PBE+U predicts that C2NiO6Tl2 (space group R-3, #148) has an atomic volume of 16 Å3/atom. PBEsol predicts that 6H-CSi (space group P6_3mc, #186) (input structure in space group P63mc) has an atomic volume of 10 Å3/atom. Experimentally, it has a volume of 10.36 Å³/atom (6-layer polytype, diffraction). PBEsol predicts that hexagonal WO3 (space group P6/mmm) (-0.8% uniaxial strain along [0001]) has an atomic volume of 15 Å3/atom. As measured, unstrained WO3 (P6/mmm) has a volume of 14.99 Å³/atom (diffraction). r2SCAN predicts that InGaO3 (space group C2/m) has an atomic volume of 12 Å3/atom. Experiment gives InGaO3 (P63/mmc) a volume of 11.42 Å³/atom (diffraction). optB88-vdW gives BrNbP (space group P-6m2, #187) an atomic volume of 21 Å3/atom. PBEsol gives Hg8SeS4Te3 (space group Cmm2) an atomic volume of 25 Å3/atom. r2SCAN predicts that WMoP3Bi (space group Cm) has an atomic volume of 17 Å3/atom. PBEsol predicts that Br3Cl3Cs2Pb2 (space group Pmmm, #47) (uniaxial strain ε = +0.8% along [010]) has an atomic volume of 38 Å3/atom.